In2SeS [P3m1]; PBE+D3(BJ); volume: 27.5 Å³/atom
HFeSe2 [Pnma]; GGA-PBEsol; volume: 14.2 Å³/atom
fcc scandium; PET-MAD-S 1.6 (machine-learned potential); volume: 25.4 Å³/atom; vs lab value: volume = 23.41 Å³/atom (diffraction)
Zn4SnGeSi2N8 [P1]; PW91; volume: 11.7 Å³/atom
In2AlGaO6 [R3]; r²SCAN; volume: 10.9 Å³/atom
K3B2TaNb2O12 [Amm2]; r²SCAN; volume: 13.2 Å³/atom
cubic barium stannate; GGA-PBE; volume: 15.1 Å³/atom; vs lab value: volume = 13.87 Å³/atom (diffraction)
IrPtAl2 [P4/mmm]; PET-OMAD-S (machine-learned potential); volume: 13.9 Å³/atom
BiSbSeTe2 [Cm]; MACE-MPA-0 (machine-learned potential); volume: 33.8 Å³/atom
corundum-type gallium(III) oxide; MACE-MPA-0+D3(BJ) (machine-learned potential); volume: 9.8 Å³/atom; vs lab value: Ga2O3 (C2/m): volume = 10.44 Å³/atom (273 K, diffraction)
hexagonal tungsten carbide [P-6m2]; PET-MAD-S 1.6 (machine-learned potential); volume: 10.5 Å³/atom; vs lab value: volume = 10.38 Å³/atom (diffraction)
GeSiO4 [P21]; DFT-LDA; volume: 14.0 Å³/atom
Ni6InSnBiSb [Pmm2]; GGA-PBE; volume: 16.3 Å³/atom
Cd4S3Te [Amm2]; PET-OMat-S (machine-learned potential); volume: 28.6 Å³/atom
SiGe [C2/m]; PET-OMat-S (machine-learned potential); volume: 22.0 Å³/atom
diamond cubic Si [Fd-3m]; r²SCAN; volume: 20.2 Å³/atom; vs lab value: volume = 20.02 Å³/atom (298 K, diffraction)
LiPd2Cu [Fm-3m]; PET-MAD-S 1.6 (machine-learned potential); volume: 13.1 Å³/atom
TaMoGe2Si2 [C2/m]; GGA-PBEsol; volume: 14.6 Å³/atom
ScV4N5 [P4/mmm]; SevenNet-0 (machine-learned potential); volume: 15.4 Å³/atom
Na2PtAs2 [Cmcm]; GGA-PBEsol (remark: doubtful: it relaxed to a cell whose proportions differ from the given one's by over 8%); volume: 21.4 Å³/atom
YCl3 [C2/m]; vdW-DF-cx; volume: 30.2 Å³/atom; vs lab value: volume = 31.05 Å³/atom (diffraction)
AlInO3 [R3c]; GGA-PBE; volume: 10.6 Å³/atom
4H-tin disulfide [P63mc]; PET-OMAD-S+D3(BJ) (machine-learned potential); volume: 21.1 Å³/atom
zircon-type scandium phosphate; GGA-PBEsol; volume: 10.4 Å³/atom; vs lab value: volume = 10.43 Å³/atom (diffraction)
Th2SiGe [Pmc21]; r2SCAN+rVV10; volume: 24.9 Å³/atom
SnGe2SSe2 [P3m1]; GGA-PBEsol; volume: 22.4 Å³/atom
Al2Sc4InGaN8 [Cmmm]; GGA-PBEsol; volume: 10.5 Å³/atom
CeHfO4 [P4/mmm]; MACE-MPA-0 (machine-learned potential); volume: 12.2 Å³/atom
baddeleyite-type TaNO; GGA-PBE; volume: 10.9 Å³/atom; vs lab value: volume = 10.76 Å³/atom (diffraction)
3C-germanium carbide; r²SCAN; volume: 12.1 Å³/atom
Ti2TaNbO8 [Immm]; RPBE (remark: doubtful); volume: 11.6 Å³/atom
MoSSe [P-3m1]; PBE+D3(BJ); volume: 18.5 Å³/atom